Simulation summary

With r2SCAN+rVV10, we obtain for FeNbMo2Se8 (space group Pmm2, orthorhombic) (remark: the magnetic order is undecided) a magnetization M of 0.1 μB per atom.
With PBEsol, we obtain for Cs2SrF4 (space group Cmcm) a magnetization M of 0.0 μB per atom.
With r2SCAN+rVV10, we obtain for AuInSe2 (space group Pccm, orthorhombic) a magnetization M of 0.0 μB per atom.
Calculations on Rb2V2F11 (space group I4/mmm, tetragonal) with r2SCAN (remark: the magnetic order is undecided) yield a magnetization M of 0.1 μB per atom.
With PBE, we obtain for CrMnB4 (space group P-6m2, hexagonal) a magnetization M of 0.0 μB per atom.
With r2SCAN, we obtain for BaAu7As (space group Pmmn, orthorhombic) a magnetization M of 0.0 μB per atom.
Calculations on Ac2NiTcO6 (space group P21/c, monoclinic) with r2SCAN+U yield a magnetization M of 0.0 μB per atom.
Calculations on Mn2BrCl3 (space group P21) with r2SCAN+U yield a magnetization M of 0.0 μB per atom.
Calculations on Sc3TlB (space group Pm-3m, cubic) with PBE yield a magnetization M of 0.0 μB per atom.
Calculations on Hf9Mo3Re2 (space group P63/mmc, hexagonal) with r2SCAN yield a magnetization M of 0.0 μB per atom.
Calculations on Fe2Zn (space group Fd-3m) with r2SCAN yield a magnetization M of 1.7 μB per atom.
Calculations on Pd8Pt4Te5 (space group I4/m, tetragonal) with r2SCAN yield a magnetization M of 0.0 μB per atom.
Calculations on monoclinic Cu2SiS3 (space group Cc) with HSEsol yield a magnetization M of 0.0 μB per atom.
Calculations on Rb2AgSbI6 (space group P-3, trigonal) with r2SCAN+rVV10 yield a magnetization M of 0.0 μB per atom.
With r2SCAN, we obtain for Li2NdPt3In3 (space group Amm2) (remark: 4f moments left out) a magnetization M of 0.0 μB per atom.
Calculations on L21 Ni2MnIn with PBE yield a magnetization M of 1.1 μB per atom. When Ni2MnIn (Fm-3m) is measured, the saturation moment per atom is 1.1 μB (powder, ground-state spontaneous magnetisation).